DFT results

Within GGA-PBEsol, β1-V2H is found to have an electron-phonon resistivity at 300 K of 20 uOhm cm.
Within r²SCAN, orthorhombic Ge3 Pt2 Se1 Te4 (Imm2) is found to have a calculated density of 8.613 g/cm3, an average nearest-neighbor distance ⟨dNN⟩ of 2.759 Å, a cell length a of 4.020 Å, a lattice parameter b of 5.667 Å, a lattice constant c of 20.27 Å and a mean distance d_avg of the 6 nearest atoms from the Pt site of 2.800 Å.
L10 ZnPt (P4/mmm) was studied in HSE06, where its volume per atom equals 14 Å^3/atom. When it is measured, the volume is 14.40 Å³/atom (diffraction).
Within r²SCAN, orthorhombic Mg1 S2 Zn1 (Pmc21) is found to have a cell length a of 3.907 Å, a lattice parameter b of 6.794 Å, a lattice constant c of 6.368 Å, a calculated density of 3.022 g/cm3 and an average nearest-neighbor distance ⟨dNN⟩ of 2.364 Å.
Within SevenNet-l3i5 (machine-learned potential), trigonal Ag3 Al6 Zn1 (P-3m1) is found to have a volume per atom of 17 Å^3/atom.
Within HSE06, Ti4IrAg (P4/mmm) (at 2 GPa) (remark: without LO-TO splitting) is found to have an ω_max(Γ) of 373 1/cm.
Within optB88-vdW, hexagonal Mg3 Pd1 Si2 Y3 (P-62m) is found to have a density of states within about 0.2 eV of the Fermi energy of 0.416 states/eV per atom.
rhombohedral Al2 Ga2 P3 Sb1 (R3m) (under +2.25% shear between [0001] and [1-100]) was studied in GGA-PBEsol, where its min. optical phonon freq. at Γ (imag. as negative) equals 45.02 1/cm.
Within HSE06, hexagonal B1 Mg3 N3 (P63/m) (at 9 GPa) is found to have a calculated direct band gap of 4.094 eV.
orthorhombic F5 K1 Zr1 (Immm) (under biaxial strain of -1.5% in the (001) plane) was studied in r²SCAN (remark: without LO-TO splitting), where its ω_max(Γ) equals 600 1/cm.
Within SevenNet-l3i5 (machine-learned potential), InGa4P5 (I-4m2) is found to have a volume per atom of 22 Å^3/atom.
Within WC, orthorhombic Ru1 Si1 (Cmcm) (cell parameters taken from PtSi) is found to have a density of states within about 0.2 eV of the Fermi energy of 0.948 states/eV per atom and a Fermi velocity averaged over the Fermi surface of 3.715 10⁵ m/s.
orthorhombic Hg1 Se1 Te1 Zn1 (I212121) (at 8 GPa) was studied in HSE06, where its cell length a equals 5.934 Å, its lattice parameter b equals 5.947 Å, its lattice constant c equals 11.62 Å, its calculated density equals 7.658 g/cm3, its average nearest-neighbor distance ⟨dNN⟩ equals 2.482 Å and its mean distance d_avg of the 4 nearest atoms from the Hg site equals 2.655 Å.
Within SevenNet-0 (machine-learned potential), orthorhombic Mn1 Ni1 O2 (Cmmm) is found to have a min. optical phonon freq. at Γ (imag. as negative) of -114.4 1/cm.
Within r²SCAN, monoclinic Cd1 Mg5 O6 (P2/m) is found to have a calculated density of 4.581 g/cm3, an average nearest-neighbor distance ⟨dNN⟩ of 2.109 Å, a cell length a of 5.276 Å, a lattice parameter b of 3.032 Å, a lattice constant c of 7.477 Å and a lattice parameter β (conventional cell) of 90.08 deg.
rhombohedral Au1 Ca1 La2 (R-3m) was studied in HSE06, where its C13 equals 13.16 GPa, its C33 equals 41.55 GPa, its C44 equals 9.71 GPa, its isotropic Poisson ratio (VRH) equals 0.368, its polycrystalline longitudinal elastic wave velocity vl equals 2.248 km s⁻¹ and its polycrystalline transverse sound velocity equals 1.029 km s⁻¹.
TlNbOBr4 (C2) (+1.8% shear strain between [010] and [100]) was studied in rev-vdW-DF2, where its E_strained − E_unstrained equals 0.332 meV atom⁻¹ and its shear component of the stress tensor equals 0.213 GPa.
Within HSE06, Ag3InAl6 (P-3m1) (remark: doubtful: it includes the strain energy of another functional's geometry) is found to have a formation energy from the elements of 0.0 eV atom⁻¹.
rhombohedral Al1 Ga3 O8 Zn2 (R-3m) was studied in HSE06+BSE, where its refractive index n at 589 nm with electron-hole interaction equals 1.919.
Within PBEsol+U, tetragonal Cd1 Mg2 Te4 Zn1 (P-42m) is found to have an electron effective mass m* of 0.12 mₑ.
orthorhombic C4 Nb1 Ti3 (Cmmm) was studied in HISS, where its calculated band-gap energy equals 0.0 eV.
tetragonal C1 Sc2 Sn2 Y2 (I4/mmm) was studied in LDA, where its formation energy from the elements equals -0.9 eV atom⁻¹.
Within r²SCAN, tetragonal Nb2 Pd1 Pt1 (P4/mmm) is found to have a volume per atom of 16 Å^3/atom.
Within GGA-PBEsol, PdAg2Br6 (P-31m) is found to have an isotropic shear modulus μ (Hill approximation) of 10.85 GPa, an E_Hill of 30.50 GPa, a C11 of 67.95 GPa, a C12 of 43.85 GPa, a C13 of 47.69 GPa and a C33 of 72.40 GPa.
Within GGA-PBEsol, InGa2P3 (P63mc) is found to have a calculated direct band gap of 0.873 eV.
Within r²SCAN, tetragonal In6 Nb1 Sc4 Ti1 (I4/mmm) is found to have a formation energy from the elements of -0.4 eV atom⁻¹.
Within r²SCAN, orthorhombic Li1 Mg1 O4 V1 (Cmcm) (at 10 GPa) is found to have a calculated band-gap energy of 3.7 eV. In experiments on Li1 Mg1 O4 V1 (Cmcm) at ambient pressure, the band gap is 3.43 eV (powder, UV-Vis diffuse reflectance).
Within PET-OMat-S (machine-learned potential), tetragonal Al1 C2 Hf1 (P4/mmm) is found to have a C44 of 106.2 GPa, an isotropic Poisson ratio (VRH) of 0.248, a polycrystalline longitudinal elastic wave velocity vl of 6.583 km s⁻¹, a polycrystalline transverse sound velocity of 3.811 km s⁻¹ and a Debye characteristic temperature from elastic data of 558.6 K.
Within GGA-PBEsol, tetragonal Ag2 B1 In1 S4 (I-4) is found to have a formation energy from the elements of -0.4 eV atom⁻¹.
cubic Ag1 Br3 I1 Na3 (Pm-3m) was studied in SG4, where its volume per atom equals 27 Å^3/atom.
Within GGA-PBEsol, FrPdSe2 (Cmcm) is found to have a formation energy from the elements of -0.5 eV atom⁻¹.
orthorhombic C1 Ge3 Si6 (Imm2) was studied in PET-OMAD-S (machine-learned potential), where its incompressibility equals 92 GPa.